First-principles data

r²SCAN predicts that Heusler CuAuZn₂ has a √⟨v_F²⟩ of 14.31 10⁵ m/s, a Drude plasma frequency for E ∥ a of 9.37 eV, a plasma frequency ωp along b of 9.37 eV and a plasma frequency along the c axis of 9.37 eV.
r²SCAN predicts that Nb₂CoB₂ [#127] has a V/N of 11.3 Å3/atom.
Boltzmann equation in PET-MAD, on a structure that the potential relaxed and DFT didn't gives K₂Ba₃Ta₂W₂O₁₅ [#164] (temperature: 300) a fractional contribution of the wave-like channel to κph at T = 300 K from the BTE using a machine-learning potential (MLP) of 17.42 %, a relative weight of the four-phonon channel in the scattering of phonons that carry heat, from MLIP-based Boltzmann transport at 300 K of 8.2 %, a Λ50 at 300 K (phonon BTE, MLIP) of 7.6 nm, a MLIP lattice thermal conductivity in the a direction at 300 K from the phonon BTE of 3.10 W/m·K, a lattice thermal conductivity along the b axis at 300 K from the Boltzmann transport equation with a machine-learning potential of 3.10 W/m·K and a c-axis phonon thermal conductivity κph at T = 300 K (Boltzmann transport equation, MLFF) of 0.84 W/m·K.
HSE06 predicts that SrLaZrTaO₄N₂ [#7] has a calculated energy gap including spin-orbit interaction of 2.57 eV.
r²SCAN predicts that sodium metathioantimonite [#166] has a formation energy per atom of -0.74 eV atom⁻¹.
r²SCAN predicts that KAl3SnBiSb3 [P3m1] (temperature: 300) has a largest principal value of the r2SCAN BTE lattice thermal conductivity tensor at 300 K of 6.84 W/m·K, a Tr(κL)/3 of the isotopically pure material at 300 K (BTE, r2SCAN functional) of 5.00 W/m·K, a proportion of heat-carrying phonon scattering due to four-phonon interactions in an r2SCAN BTE calculation at 300 K of 17.5 %, a Λ50 at 300 K (phonon BTE, r2SCAN) of 41.2 nm, a r2SCAN-BTE κl ∥ a at 300 K of 6.84 W/m·K and a r2SCAN lattice thermal conductivity κL in the b direction at 300 K from the phonon Boltzmann equation of 6.84 W/m·K.
r²SCAN+U gives copper(I) gallium oxide [#119] a formation energy per atom of -1.48 eV atom⁻¹.
r²SCAN predicts that Be₂Ge₅N₈ [#11] has a modulus of rigidity (G) of 115 GPa and a Young's modulus of 282 GPa.
r²SCAN predicts that Cr3SnS8 [R-3m] (remark: the magnetic order is undecided) has a magnetic moment per atom of 0.52 μB/atom.
Slack's formula on r²SCAN's elastic constants gives marcasite lithium superoxide [#58] a κL (Slack, 300 K) of 11.7 W/m·K.
r²SCAN predicts that LiZn₃ [#194] has a magnetic moment per atom of 0.00 μB/atom.
HSE06 predicts that Rb₂Mg₆O₇ [#136] has a calculated band gap of 3.64 eV.
r²SCAN gives MgGa2O4 [P213] a formation energy per atom of -2.37 eV atom⁻¹.
Boltzmann equation in PET-MAD, on a structure that the potential relaxed and DFT didn't gives CdGa₂SiP₄ [#121] (temperature: 300) a directionally averaged lattice contribution to the thermal conductivity at 300 K (MLFF + BTE) of 19.48 W/m·K, a largest eigenvalue of the κl tensor at 300 K (MLIP + BTE) of 20.59 W/m·K, a lattice thermal conductivity along the least conductive direction at 300 K (BTE, machine-learned potential) of 17.25 W/m·K, a ratio of maximum to minimum directional lattice thermal conductivity at 300 K from the Boltzmann transport equation with a machine learning interatomic potential of 1.19, an isotropic average of κl at 300 K in the absence of isotopic disorder (MLFF-based Boltzmann transport calculation) of 20.18 W/m·K and a MLIP-BTE average phonon linewidth normalized by frequency at 300 K of 0.79 %.
r²SCAN+U gives ScMo(BO₃)₂ [#148] (temperature: 300) a four-phonon scattering fraction for heat-carrying modes at 300 K from the Boltzmann transport equation with r2SCAN+U of 3.5 % and a thermal-conductivity-weighted median phonon mean free path Λ50 at 300 K (Boltzmann transport, r2SCAN with Hubbard U) of 61.2 nm.
r²SCAN predicts that Zr₃WN₆ [#36] has a V/N of 12.5 Å3/atom.
HSE06 predicts that thallium bismuth diselenide [#166] has a calculated band gap of 0.45 eV.
In the lab, CaSe (Fm-3m) shows a highest zone-centre phonon of 168 cm⁻¹ (single crystal, infrared reflection). HSE06 gives calcium monoselenide [#194] a highest zone-centre vibrational wavenumber from HSE06, excluding the LO shift of 287 cm-1, a HSE06 integrated intensity of the strongest infrared band of 377 km/mol per formula unit, a total IR intensity per unit volume (HSE06) of 11.12 km/mol per Å³, a HSE06 intensity of the strongest IR band as a share of the total IR intensity of 64 % and a position of the strongest IR peak (HSE06) of 169 cm-1.
r²SCAN gives Sc₃CoRu₃In [#166] a modulus of rigidity (G) of 66 GPa and a Young's modulus of 173 GPa.
Boltzmann equation in PET-MAD, on a structure that the potential relaxed and DFT didn't predicts that LaZnAsO [#166] (temperature: 300) has a directionally averaged lattice contribution to the thermal conductivity at 300 K (MLFF + BTE) of 5.80 W/m·K, a largest eigenvalue of the κl tensor at 300 K (MLIP + BTE) of 6.88 W/m·K, a lattice thermal conductivity along the least conductive direction at 300 K (BTE, machine-learned potential) of 3.64 W/m·K, a ratio of maximum to minimum directional lattice thermal conductivity at 300 K from the Boltzmann transport equation with a machine learning interatomic potential of 1.89, an isotropic average of κl at 300 K in the absence of isotopic disorder (MLFF-based Boltzmann transport calculation) of 5.84 W/m·K and a MLIP-BTE average phonon linewidth normalized by frequency at 300 K of 2.30 %.
r²SCAN gives Ti4SiN3 [P63/mmc] a r2SCAN resistivity of a square wire of width 8 nm at 300 K, including any spin-orbit correction of 47.7 μΩ cm, a Drude relaxation time at 300 K (r2SCAN, with any spin-orbit correction) of 7.1 fs, a phonon contribution to the resistivity at 77 K from Ziman's formula with the r2SCAN functional and any spin-orbit coupling (SOC) correction of 2.96 μΩ cm, a r2SCAN plasma energy including any spin-orbit correction of 4.33 eV, a temperature coefficient of the phonon-limited resistivity at 300 K of 0.439 % per K and a ρ_max/ρ_min over directions (r2SCAN, SOC-corrected where applicable) of 1.11.
r²SCAN+U predicts that MnAl2GeO6 [R3] (temperature: 300) (remark: without scattering by spins) has a lattice thermal conductivity along the most conductive direction at 300 K (BTE, r2SCAN+U) of 12.61 W/m·K, an average lattice thermal conductivity of the isotopically pure crystal at 300 K (BTE, r2SCAN+U) of 12.07 W/m·K, a κph,a (300 K, r2SCAN+U BTE) of 12.61 W/m·K, a lattice thermal conductivity along the b axis at 300 K (BTE, r2SCAN+U) of 12.61 W/m·K and a κph ∥ c (300 K, BTE, r2SCAN with Hubbard U) of 10.74 W/m·K.
r²SCAN gives B₃O₂F₅ [#4] (remark: without LO-TO splitting) an ω_max(Γ) of 1456 cm-1.
r²SCAN+rVV10 gives a (131)-oriented surface of K₂Cu₃Se₃ [#63] (remark: perhaps lowered by a distortion) a specific surface energy of 0.28 J/m2.
Experimentally, ZnGeAs2 (I-42d) has a thermal conductivity of 0.114 W/(cm K) (chalcopyrite). Boltzmann equation in PET-MAD, on a structure that the potential relaxed and DFT didn't gives chalcopyrite zinc germanium diarsenide [#122] (temperature: 300) a directionally averaged lattice contribution to the thermal conductivity at 300 K (MLFF + BTE) of 21.49 W/m·K, a largest eigenvalue of the κl tensor at 300 K (MLIP + BTE) of 21.54 W/m·K, a lattice thermal conductivity along the least conductive direction at 300 K (BTE, machine-learned potential) of 21.47 W/m·K, a ratio of maximum to minimum directional lattice thermal conductivity at 300 K from the Boltzmann transport equation with a machine learning interatomic potential of 1.00, an isotropic average of κl at 300 K in the absence of isotopic disorder (MLFF-based Boltzmann transport calculation) of 22.34 W/m·K and a MLIP-BTE average phonon linewidth normalized by frequency at 300 K of 0.60 %.
r²SCAN gives Ni4Ta2O9 [P-3c1] a V/N of 10.5 Å3/atom.
When TaB2 (hexagonal, P6/mmm) is measured, the formation enthalpy is -209.2 kJ/mol (298 K). PBEsol gives tantalum diboride [#166] a formation energy per atom of -0.72 eV atom⁻¹.
r²SCAN predicts that MgTiSb₂O₈ [#65] has a bulk modulus B of 191 GPa.
r²SCAN+rVV10 gives Sn17Te7S24Cl20 [P1] (no spin) a density of 3.82 g/cc and a cohesive energy of the solid of 3.28 eV atom⁻¹.
r²SCAN gives a (101)-oriented surface of Pt₃Al₄Si₄ [#72] a work function φ of 4.77 eV.
LDA predicts that Cu₆GeAs [#225] has a modulus of rigidity (G) of 47 GPa and a Young's modulus of 128 GPa.
HSE06 gives ZnTaNbO₆ [#102] a formation energy per atom of -2.55 eV atom⁻¹.